In experiments on CdIn2O4 (Fd-3m), the volume is 13.75 Å³/atom (diffraction). CdIn2O4 (Pnma) was studied in DFT (LDA), where its V/N equals 12.1 Å³/atom. Within DFT (r2SCAN), hexagonal La3OsIr2In3 (P-62m, no. 189) is found to have a net spin moment of 0.00 μB/atom. Within r2SCAN+rVV10, monoclinic silver bismuth sulfide (C2/c, no. 15) is found to have a rigidity modulus of 17 GPa and a Young's modulus E of 43 GPa. Within hybrid DFT (HSE06), rhombohedral praseodymium aluminate (R-3c, no. 167) (remark: 4f levels left out) is found to have a calculated direct band gap of 5.51 eV. tetragonal TiV3Ni12 (P4/mmm, no. 123) was studied in DFT (r2SCAN), where its charge-current spin polarization P_j (majority spin positive) equals 0.00 %, its lowest intraband plasma frequency over all polarization directions equals 3.54 eV, its plasma frequency maximized over polarization directions equals 3.85 eV, its resistivity–MFP product equals 12.7 10⁻¹⁶ Ω m², its resistivity–mean free path product along the most favorable axis equals 11.5 10⁻¹⁶ Ω m² and its ρλ figure of merit along the least favorable axis equals 13.4 10⁻¹⁶ Ω m². monoclinic Ba5Ti3O10(O2) (Cm, no. 8) was studied in r2SCAN+rVV10, where its net spin moment equals 0.00 μB/atom. tetragonal Sc5Ir4Ga(1 2 0) surface (P4/m, no. 83) was studied in DFT (r2SCAN), where its workfunction equals 3.67 eV. monoclinic YAgBi22Al8O48 (Pm, no. 6) was studied in r2SCANh, where its calculated energy band gap equals 1.68 eV. Within DFT (r2SCAN), monoclinic ScHfTi2N4 (C2/m, no. 12) is found to have a ρ_calc of 7.44 g/cc, a decomposition energy ΔE_d (compound minus competing phases) of 29 meV/atom, a cohesive energy per atom of 6.86 eV/atom and a Fermi-level density of states of 0.28 per eV per atom. hexagonal Nb4Mo10P7S14 (P63, no. 173) was studied in r2SCAN+rVV10, where its energy barrier for interlayer sliding equals 1.84 meV Å⁻² and its sliding barrier ΔE_slide (larger value if there are two inequivalent gaps) equals 1.84 meV Å⁻². Within GW (G₀W₀@HSE06), CdIn2GeN4 (I-4) (start: HSE06) is found to have a calculated energy band gap of 1.27 eV. Within the study of doping limits (r2SCAN+rVV10, against HSE06's band edges), NaCdIn3(P2S6)3 (R3) is found to have an n-type pinning energy below the CBM of 0.93 eV.